Calculated properties

- AlLuO$_3$ in R32, rhombohedral: DFT-LDA V/N 10.7 Å3/atom
- ordered Ta$_{0.5}$Nb$_{0.5}$Sb in P1, triclinic, Cm ordered phase: PET-OMAD-S (machine-learned potential) V/N 20.7 Å3/atom
- Cu$_2$La in P6/mmm, hexagonal: GGA-PBEsol V/N 19.8 Å3/atom [experiment: volume = 20.81 Å³/atom (diffraction)]
- MoAg in Cmmm: r²SCAN (remark: doubtful: it includes the strain energy of another functional's geometry) formation energy per atom 0.54 eV per atom
- ordered Si$_{0.5}$Sn$_{0.5}$ in Pmma, orthorhombic: GGA-PBEsol (remark: without LO-TO splitting) highest optical phonon frequency at Γ 405 cm^-1
- MoTe$_2$, two-dimensional crystal, ΔL/L$_0$ = +1.6% along the in-plane direction orthogonal to a shortest lattice vector, other dimensions clamped: Stillinger-Weber (force field) (remark: without LO-TO splitting) highest optical phonon frequency at Γ 331 cm^-1
- CuSb4AlTe8 in C2/m, -2% uniaxial strain along [010]: rev-vdW-DF2 strain energy E$_s$ 1.798 meV per atom, uniaxial stress (tension positive) -1.040 GPa
- perovskite ZnKF$_3$: MS2 (remark: doubtful) orientationally averaged effective hole mass (harmonic average) 1.209 mₑ
- HgTe in F-43m: GGA-PBE K$_0$ 35 GPa [experiment: bulk modulus = 42.3 GPa (zincblende)]
- MnCoNi6 in P4/mmm, -1% uniaxial strain along [110]: PET-OMat-S (machine-learned potential) strain energy E$_s$ 0.871 meV per atom, uniaxial stress (tension positive) -2.569 GPa
- AgYTe$_2$ in P$\bar{4}$2$_1$m, tetragonal, uniaxial strain ∥ [110]: -2%: GGA-PBEsol V/N 27.9 Å3/atom
- M'-TaYO$_4$ in P2/c, monoclinic, (001) plane strained biaxially by -0.8%: PET-MAD-S 1.6+D3(BJ) (machine-learned potential) V/N 12.0 Å3/atom [experiment: unstrained TaYO4 (P2/c): volume = 12.25 Å³/atom (diffraction)]